yttrium rhodium phosphide YRh3P [I4mm] / PET-OMAD-S (machine-learned potential) / average volume per atom 16 Å³/atom
intermetallic Ir2MnGa [P4/mmm] / mBEEF / N(E) within ~0.2 eV of EF 0.546 states/eV per atom / mean Fermi speed 3.550 10⁵ m/s / spin polarization around the Fermi energy 81.51 % / maximum spin magnetic moment on a single atom 3.819 μ_B
Ge3Sn2Se4Te [R3m] / HSE06 hybrid DFT / calculated band-gap energy 0.5 eV
Ti4As4TeSe3 [C2] / PET-MAD-S 1.6 (machine-learned potential) / average volume per atom 19 Å³/atom
Ge8S3Se4Te [R3m] / DFT (PBEsol) (remark: doubtful: it relaxed to a cell whose proportions differ from the given one's by over 8%) / wavenumber of the lowest-lying optical phonon at the Brillouin zone centre (negative if imaginary) 30.58 1/cm / lattice thermal conductivity (κxx + κyy + κzz)/3 at 300 K 1.348 W m⁻¹ K⁻¹ / κL perpendicular to c at 300 K 1.492 W m⁻¹ K⁻¹ / κL along the c axis at 300 K 1.061 W m⁻¹ K⁻¹ / average lattice thermal conductivity of the isotopically pure crystal at 300 K 1.355 W m⁻¹ K⁻¹
potassium gold hydride K2AuH [R-3m] / DD-PBE0 / calculated band-gap energy 3.4 eV
SrSiF [R-3m] / SOGGA11 (remark: doubtful: it relaxed to a cell whose proportions differ from the given one's by over 8%) / low-frequency dielectric constant 15
HfSeH2 [R-3m] / rVV10 (remark: without LO-TO splitting) / highest phonon wavenumber at q = 0 (without LO–TO splitting) 1292 1/cm
lanthanum copper zinc silicide La2CuZnSi2 [Amm2] / r2SCAN meta-GGA / average volume per atom 22 Å³/atom
zirconium titanium oxide Zr3TiO [Pm-3m] / HSEsol+SOC (remark: without LO-TO splitting) / highest phonon wavenumber at q = 0 (without LO–TO splitting) 519 1/cm
In2Al3As3P2 [R3m], at 4.5 GPa / DFT (PBEsol) / average volume per atom 23 Å³/atom
ZrAl3-type Pd3In / HSEsol+SOC / calculated band-gap energy 0.0 eV
SrNbNO2 [P4mm], +4.5% shear strain between [100] and [001] / optB88-vdW / calculated band-gap energy 1.3 eV; vs experiment: unstrained SrNbNO2 (alloy, I4/mcm): band gap = 1.9 eV (optical absorption edge)
GaBP2 [P-4m2], -1.2% biaxial strain in the (110) plane / PBE0 / calculated band-gap energy 1.7 eV
yttrium tungsten nitride YWN3 [Pm] / r2SCAN meta-GGA / conduction-band effective mass 0.38 m_0
diphosphorus trisulfide [Pnma] / rev-vdW-DF2 / calculated minimum vertical band gap 0.898 eV
Pb2SnSTe2 [P-3m1] / HSE06 hybrid DFT / calculated band-gap energy 0.6 eV
rubidium strontium arsenide RbSrAs [P4/nmm] / DFT (PBEsol) / wavenumber of the lowest-lying optical phonon at the Brillouin zone centre (negative if imaginary) 27.08 1/cm
silicon ditelluride [Ibam], at 6 GPa / r2SCAN+D3(BJ) (remark: without LO-TO splitting) / highest phonon wavenumber at q = 0 (without LO–TO splitting) 404 1/cm
intermetallic YCu4Ag [F-43m] / DFT-LDA / N(E) within ~0.2 eV of EF 0.533 states/eV per atom
TiTa3C2P2 [P3m1] / MACE-MPA-0 (machine-learned potential) / average volume per atom 13 Å³/atom
cesium zinc gallium selenide CsZn2GaSe4 [I222] / HSE06 hybrid DFT (remark: without LO-TO splitting) / highest phonon wavenumber at q = 0 (without LO–TO splitting) 341 1/cm
MgHgZn2Se4 [P-4m2], -3% biaxial strain in the (001) plane / r2SCAN+SOC / strain energy Es 9.051 meV/atom / average in-plane stress (tensile positive) -1.982 GPa
magnesium gallium nitride Mg3GaN [Pm-3m] / HSE06 hybrid DFT (remark: without LO-TO splitting) / highest phonon wavenumber at q = 0 (without LO–TO splitting) 494 1/cm
ZrRu2Si [Fm-3m], -2% uniaxial strain along [001] / DFT (PBEsol) (remark: doubtful: the gap is so narrow that the bands may be crossed or inverted) / calculated minimum vertical band gap 0.182 eV
intermetallic PtNiAgAl3 [P4mm], on the lattice of PtNiCuAl3 / HSE06 hybrid DFT (remark: without LO-TO splitting) / highest phonon wavenumber at q = 0 (without LO–TO splitting) 433 1/cm
scandium copper aluminum silicide Sc3CuAl3Si2 [P-62m] / MACE-MPA-0 (machine-learned potential) / Voigt–Reuss–Hill shear modulus 65.03 GPa / E_VRH 160.7 GPa / elastic stiffness constant C11 165.9 GPa / elastic stiffness constant C12 61.43 GPa / elastic stiffness constant C13 67.83 GPa / elastic stiffness constant C33 189.7 GPa
SrCa3Li2 [P4mm] / r2SCAN meta-GGA / enthalpy of formation 0.0 eV atom⁻¹
L12-ordered AuNi3, on the lattice of AuCu3 / SCAN / N(E) within ~0.2 eV of EF 1.568 states/eV per atom / mean Fermi speed 2.180 10⁵ m/s / spin polarization around the Fermi energy -78.70 % / maximum spin magnetic moment on a single atom 0.778 μ_B
intermetallic TiZr2Al [I4/mmm], on the lattice of ScZr2Al / r2SCAN meta-GGA / avg. NN distance rNN 3.055 angstrom / average Ti-site bond length (12 nearest neighbors) 3.103 angstrom
hafnium tantalum nitride HfTa2N [P4/nmm] / DFT (PBEsol) / N(E) within ~0.2 eV of EF 0.631 states/eV per atom / Voigt–Reuss–Hill shear modulus 81.72 GPa / E_VRH 219.0 GPa / elastic stiffness constant C11 295.8 GPa / elastic stiffness constant C12 197.6 GPa / elastic stiffness constant C13 176.7 GPa
Pd3S [Cmcm] / r2SCAN meta-GGA / N(E) within ~0.2 eV of EF 0.345 states/eV per atom